Simulation summary

At the r2SCAN meta-GGA level, Sm6RuO12 [R-3, no. 148] shows a m_e* in the ab plane of 6.8 m₀ and an electron m* (∥ c) of 6.8 m₀.
At the r²SCAN+rVV10 level, Ba3CeScS6 [R-3c, no. 167] shows a m_e* in the ab plane of 6.7 m₀ and an electron m* (∥ c) of 0.96 m₀.
At the r2SCAN meta-GGA level, Na6Ge2S7 [C2/c, no. 15] shows an electron mass in a direction 7° away from the perpendicular to the b–c plane of 0.48 m₀, an electron effective mass m_e* along the b direction of 0.49 m₀ and an effective mass of electrons at an angle of 7° to the crystallographic c axis of 0.53 m₀.
At the r²SCAN+rVV10 level, Rb3Bi2SbTe6 [C2/m] shows an electron mass parallel to the a-axis of 0.13 m₀, an electron effective mass m_e* along the b direction of 0.13 m₀ and an electron effective mass perpendicular to the ab plane of 1.3 m₀.
At the r²SCAN+U+rVV10 level, vanadium(III) oxybromide [Pmmn, no. 59] shows an electron effective mass m_e* along the b direction of 2.1 m₀, an electron mass parallel to the a-axis of 5.3 m₀ and an electron m* (∥ c) of 48 m₀.
At the r²SCAN+U level, monoclinic La2ZnMnO6 shows an electron mass parallel to the a-axis of 1.6 m₀, an electron effective mass perpendicular to the ab plane of 1.9 m₀ and an electron effective mass m_e* along the b direction of 4.4 m₀.
According to r2SCAN meta-GGA, KCaHF2 [P4/mmm, no. 123] has a m_e* in the ab plane of 0.70 m₀ and an electron m* (∥ c) of 1.8 m₀.
According to r²SCAN+rVV10, In6IBr5 [C2/m, no. 12] has an electron effective mass along a direction 3° from [101] of 0.16 m₀, an electron effective mass m_e* along the b direction of 0.27 m₀ and an electron effective mass along a direction 9° from [10−1] of 0.65 m₀.
According to r2SCAN meta-GGA, hexagonal zinc sulfide has a m_e* in the ab plane of 0.22 m₀ and an electron m* (∥ c) of 0.19 m₀. When it is measured, the electron mass is 0.28 m_e (experimental value quoted from Madelung's 1992 compilation).
At the r²SCAN+rVV10 level, Ba4OBr6 [P63mc] shows a m_e* in the ab plane of 0.62 m₀ and an electron m* (∥ c) of 0.49 m₀.
At the r²SCAN+rVV10 level, cobalt thiocyanate [C2/m, no. 12] shows an electron mass in a direction 6° away from the perpendicular to the b–c plane of 2.7 m₀, an effective mass of electrons at an angle of 6° to the crystallographic c axis of 12 m₀ and an electron effective mass m_e* along the b direction of 21 m₀.
At the r2SCAN meta-GGA level, NaSbSeS [R3m, no. 160] shows a m_e* in the ab plane of 0.17 m₀ and an electron m* (∥ c) of 1.7 m₀.